Task: estimate the PBE result for monoclinic Al₂InAsSb₂ [Cm, monoclinic].
Answer: cell volume per atom 30 Å³ per atom

Task: estimate the r2SCAN result for a (100)-oriented surface of monoclinic cesium silver sulfide CsAg₃S₂ [C2/m, monoclinic] (7.3 Å slab).
Answer: calculated energy band gap 1.3 eV

Task: estimate the PBE result for Hg substituting for Cu in stannite CuZn2GaSe4 [I-42m] (1 in 4).
Answer: calculated largest gap near EF 0.388 eV and calculated E_gap (HOMO-LUMO) 0.000 eV

Task: estimate the MACE-MPA-0 (machine-learned potential) result for a (112̄0)-oriented surface of rhombohedral HgZnSTe [R3m, rhombohedral] (6.5 Å slab).
Answer: γ_surf 0.2 J/m²

Task: estimate the PBE result for a (100)-oriented surface of tetragonal barium titanium manganese antimonide Ba₂TiMnSb₄ [I4̄m2, tetragonal] (8.9 Å slab) (remark: doubtful).
Answer: work function Φ 3.8 eV

Task: estimate the PBE result for ScNbCo2Sb2 [R3m].
Answer: cell volume per atom 18 Å³ per atom

Q: What does PBE+D3(BJ) give for an atomically thin sheet of trigonal ordered SnSe₀.₅S₁.₅ [P3̄m1, trigonal] (3-layer)?
A: The avg. NN distance rNN is 2.612 Å, the thickness t measured between outermost atomic centres is 15.10 Å and the average interlayer distance d is 5.909 Å.

Q: What does PBEsol+D3 give for a sheet of InOCl [Pmmn] (1 layer)?
A: The E_vac − E_CBM is 5.1 eV.

Q: What does LDA give for the point defect Mg_Al (4-fold site) in rhombohedral Al₂NP [R3m, rhombohedral] (substituted fraction x = 1/14) (remark: doubtful: the moment doesn't fit the electron count, so bands are partly filled on this k-mesh)?
A: The total magnetic moment per cell is 0.623 Bohr magnetons and the largest atomic spin magnetic moment is 0.052 Bohr magnetons.

Q: What does PBE give for In2GaAlO6 [P1]?
A: The calculated largest gap near EF is 1.502 eV and the calculated E_gap (HOMO-LUMO) is 1.502 eV.

Q: What does PBE give for a (112̄0)-oriented surface of L11 CuNi (5.0 Å slab)?
A: The electronic density of states near the Fermi level (within about 0.2 eV) is 1.294 states/eV per atom, the near-EF spin polarization is -67.17 % and the largest atomic spin magnetic moment is 0.558 Bohr magnetons.

Experimentally, TaC (Fm-3m) has a formation enthalpy of -144.1 kJ/mol (compiled thermochemical value).
Task: estimate the PBEsol result for rock-salt TaC [Fm-3m].
Answer: enthalpy of formation -0.7 eV atom⁻¹

Q: What does PBE give for the (100) surface of Zr2SnSiO8 [I-4m2] (3.4 Å film)?
A: The γ_surf is 0.8 J/m².

Q: What does PBEsol give for a (010)-oriented surface of orthorhombic hafnium tantalum niobium carbide HfTaNbC₃ [Imm2, orthorhombic] (6.7 Å slab)?
A: The γ_surf is 1.8 J/m².

Q: What does HSE06 give for a film with its surfaces parallel to the (112̄0) planes of ordered GaP₀.₅Sb₀.₅ (film thickness ~8 Å, {110}-oriented with respect to the parent cubic axes, As in place of the outermost Sb)?
A: The calculated energy band gap is 1.6 eV.

As measured, SrF2 (fluorite, Fm-3m) has a surface energy of 0.26 J/m² (controlled cleavage).
Q: What does LDA give for a (311)-oriented surface of strontiofluorite (SrF₂) (5.3 Å slab) (remark: doubtful: it includes the strain energy of another functional's geometry)?
A: The γ_surf is 1.0 J/m².